{"formula": "Ta2AlC MAX phase", "sg": "P63/mmc", "xc": "LAK", "cell volume per atom [Å³ per atom]": 14.5}
{"formula": "Th2Se5", "sg": "Pbcn", "xc": "r²SCAN0", "cell volume per atom [Å³ per atom]": 24.5, "observed": "volume = 24.07 Å³/atom (diffraction)"}
{"formula": "dolomite (calcium magnesium dicarbonate)", "xc": "LDA", "cell volume per atom [Å³ per atom]": 10.2, "observed": "volume = 10.72 Å³/atom (diffraction)"}
{"formula": "rocksalt uranium(II) oxide", "xc": "LDA", "cell volume per atom [Å³ per atom]": 13.5, "observed": "volume = 14.89 Å³/atom (diffraction)"}
{"formula": "fcc elemental silver", "xc": "B3LYP", "cell volume per atom [Å³ per atom]": 18.9, "observed": "volume = 17.05 Å³/atom (293 K, diffraction)"}
{"formula": "C15 ScAl2", "sg": "Fd-3m", "xc": "HSEsol", "cell volume per atom [Å³ per atom]": 17.7}
{"formula": "potassium hexaboride", "sg": "Pm-3m, no. 221", "xc": "PBE", "cell volume per atom [Å³ per atom]": 10.8}
{"formula": "eskolaite (chromic oxide)", "xc": "RPBE", "cell volume per atom [Å³ per atom]": 10.0, "observed": "volume = 9.65 Å³/atom (diffraction)"}